Calculated properties

## rock-salt europous oxide
B3LYP results
length of lattice vector a: 5.179 Å
experiment: a = 5.16 Å (B1 (NaCl))

## GdAg2 (I4/mmm)
LAK results
length of lattice vector a: 3.831 Å
c: 9.672 Å
experiment: a = 3.728, c = 9.296 Å (MoSi2 type, X-ray diffraction)

## Cd4As2Br3 (Pa-3)
vdW-DF-cx results
length of lattice vector a: 12.602 Å
experiment: a = 12.625 Å (150 K, diffraction)

## D0a NbNi3
LAK results
length of lattice vector a: 4.283 Å
lattice constant b: 5.143 Å
c: 4.586 Å
experiment: a = 4.26, b = 5.116, c = 4.565 Å (diffraction, on the paper's own axes)

## disodium ditungstate (Na2W2O7) (Cmce)
B3LYP results
length of lattice vector a: 7.258 Å
lattice constant b: 12.055 Å
c: 15.061 Å
experiment: a = 7.216, b = 11.899, c = 14.716 Å (diffraction, on the paper's own axes)

## cubic Sc2O3 (Ia-3)
SCAN results
length of lattice vector a: 9.817 Å
experiment: a = 9.845 Å (cubic)

## tetragonal Cr5Si3
vdW-DF2 results
length of lattice vector a: 9.211 Å
c: 4.660 Å
experiment: a = 9.17, c = 4.636 Å (tetragonal, X-ray diffraction)

## LaCuOS (P4/nmm)
vdW-DF3-opt2 results
length of lattice vector a: 3.968 Å
c: 8.427 Å
experiment: a = 3.993, c = 8.553 Å (ZrCuSiAs type)

## stannite-type copper cadmium tin selenide
RPBE results
length of lattice vector a: 5.995 Å
c: 11.763 Å
experiment: a = 5.825, c = 11.389 Å (295 K, powder XRD)

## orthorhombic PdS2 (Pbca)
optB86b-vdW results
length of lattice vector a: 5.499 Å
lattice constant b: 5.581 Å
c: 7.467 Å
experiment: a = 5.46, b = 5.541, c = 7.531 Å (diffraction, on the paper's own axes)

## zinc-blende gallium monoarsenide
DFT-PBE results
length of lattice vector a: 5.744 Å
experiment: a = 5.653 Å (zincblende, table headed low temperature)

## orthorhombic PdSe2 (Pbca)
revPBE results
remark: it relaxed far from the starting structure
length of lattice vector a: 5.791 Å
lattice constant b: 5.956 Å
c: 13.981 Å
experiment: a = 5.72, b = 5.8, c = 7.67 Å (diffraction, on the paper's own axes)